[rev-vdW-DF2] WNbSe2Te2 in No. 156, under biaxial strain of -1.6% in the (0001) plane: lattice parameter along the a axis = 3.439 Å, unit-cell edge length c = 27.17 Å, density ρ = 8.233 g/cm^3, average nearest-neighbour interatomic distance = 2.652 Å, shortest bond length from Se to its first coordination sphere = 2.558 Å, longest Se–neighbour distance in the first coordination sphere = 2.605 Å
[DFT (PBE)] TiCu2Al intermetallic in No. 99: lattice parameter along the a axis = 2.939 Å, unit-cell edge length c = 6.457 Å, density ρ = 6.011 g/cm^3, average nearest-neighbour interatomic distance = 2.566 Å
[DFT (PBE)] Hf4PdCd in C2/m, -1% uniaxial strain along [010]: lattice parameter along the a axis = 12.34 Å, b lattice parameter = 3.210 Å, unit-cell edge length c = 6.500 Å, density ρ = 12.45 g/cm^3, average nearest-neighbour interatomic distance = 2.979 Å, shortest bond length from Cd to its first coordination sphere = 3.028 Å
[DFT (PBEsol)] YNbO4 in I-4m2, at 8 GPa: lattice parameter along the a axis = 3.953 Å, unit-cell edge length c = 10.66 Å, density ρ = 4.900 g/cm^3, average nearest-neighbour interatomic distance = 1.984 Å, shortest bond length from Y to its first coordination sphere = 2.106 Å, longest Y–neighbour distance in the first coordination sphere = 2.106 Å; vs lab value: YNbO4 (β-fergusonite, C2/c) at ambient pressure: density 5.57 g/cm³ (calculated from cell)
[DFT (PBE)] PtNi3SiGe3 in No. 6: lattice parameter along the a axis = 5.430 Å, b lattice parameter = 3.516 Å, unit-cell edge length c = 5.934 Å, density ρ = 9.044 g/cm^3, average nearest-neighbour interatomic distance = 2.380 Å, lattice parameter β (conventional cell) = 90.11 degrees
[DFT (PBE)] Ta5P6 (tantalum phosphide) in No. 193, +1% [11-20] uniaxial strain: lattice parameter along the a axis = 6.052 Å, unit-cell edge length c = 11.72 Å, density ρ = 9.681 g/cm^3, average nearest-neighbour interatomic distance = 2.510 Å, shortest bond length from Ta to its first coordination sphere = 2.507 Å, longest Ta–neighbour distance in the first coordination sphere = 2.597 Å
[DFT (PBE)] SnGeBi2Sb2Te8 in P2: lattice parameter along the a axis = 7.509 Å, b lattice parameter = 9.187 Å, unit-cell edge length c = 7.528 Å, density ρ = 6.353 g/cm^3, average nearest-neighbour interatomic distance = 2.938 Å, lattice parameter β (conventional cell) = 109.4 degrees
[PBE+D3(BJ)] BiSb3SeTe5 in No. 8, under biaxial strain of -3% in the (100) plane: lattice parameter along the a axis = 20.61 Å, b lattice parameter = 4.129 Å, unit-cell edge length c = 7.150 Å, density ρ = 7.096 g/cm^3, average nearest-neighbour interatomic distance = 2.983 Å, shortest bond length from Bi to its first coordination sphere = 3.041 Å
[DFT (r2SCAN)] V12AlSn3 intermetallic in No. 47, under biaxial strain of +0.75% in the (100) plane: lattice parameter along the a axis = 4.868 Å, b lattice parameter = 4.972 Å, unit-cell edge length c = 9.797 Å, density ρ = 6.964 g/cm^3, average nearest-neighbour interatomic distance = 2.471 Å, shortest bond length from Al to its first coordination sphere = 2.649 Å
[rVV10] SnZnO2 in P21/m: lattice parameter along the a axis = 4.914 Å, b lattice parameter = 3.584 Å, unit-cell edge length c = 7.458 Å, density ρ = 5.585 g/cm^3, average nearest-neighbour interatomic distance = 2.051 Å, lattice parameter β (conventional cell) = 102.0 degrees
[DFT (PBEsol)] Li2PtGa intermetallic in No. 216: lattice parameter along the a axis = 6.021 Å, density ρ = 8.482 g/cm^3, average nearest-neighbour interatomic distance = 2.607 Å; vs lab value: a = 6.069 Å (diffraction)
[DFT (PBE)] Si2CN4 in No. 41, under biaxial strain of +3.6% in the (001) plane: lattice parameter along the a axis = 5.727 Å, b lattice parameter = 14.51 Å, unit-cell edge length c = 4.799 Å, density ρ = 2.069 g/cm^3, average nearest-neighbour interatomic distance = 1.524 Å, shortest bond length from C to its first coordination sphere = 1.227 Å; vs lab value: Si2CN4 (Aea2): a = 5.44, b = 13.58, c = 4.81 Å (powder, diffraction, on the paper's own axes)
[DFT (PBE)] ordered Sn0.5Si0.5O2 in No. 65, under biaxial strain of -1.5% in the (001) plane: lattice parameter along the a axis = 6.233 Å, b lattice parameter = 6.408 Å, unit-cell edge length c = 3.010 Å, density ρ = 5.822 g/cm^3, average nearest-neighbour interatomic distance = 1.841 Å, shortest bond length from Sn to its first coordination sphere = 2.035 Å
[DFT (PBE)] CoNi4Si10 (cobalt nickel silicide) in No. 166, +1.5% [0001] uniaxial strain: lattice parameter along the a axis = 3.818 Å, unit-cell edge length c = 47.61 Å, density ρ = 4.762 g/cm^3, average nearest-neighbour interatomic distance = 2.334 Å, shortest bond length from Ni to its first coordination sphere = 2.338 Å, longest Ni–neighbour distance in the first coordination sphere = 2.416 Å
[DFT (PBEsol)] NbMnIrNi intermetallic in No. 25, -0.5% [100] uniaxial strain: lattice parameter along the a axis = 2.716 Å, b lattice parameter = 3.698 Å, unit-cell edge length c = 5.351 Å, density ρ = 12.32 g/cm^3, average nearest-neighbour interatomic distance = 2.575 Å, shortest bond length from Mn to its first coordination sphere = 2.609 Å
[DFT (PBE)] Hf2ZrNbO8 (hafnium zirconium niobium oxide) in No. 25, under biaxial strain of +0.75% in the (001) plane: lattice parameter along the a axis = 3.618 Å, b lattice parameter = 3.619 Å, unit-cell edge length c = 10.37 Å, density ρ = 8.184 g/cm^3, average nearest-neighbour interatomic distance = 2.069 Å, shortest bond length from Nb to its first coordination sphere = 2.051 Å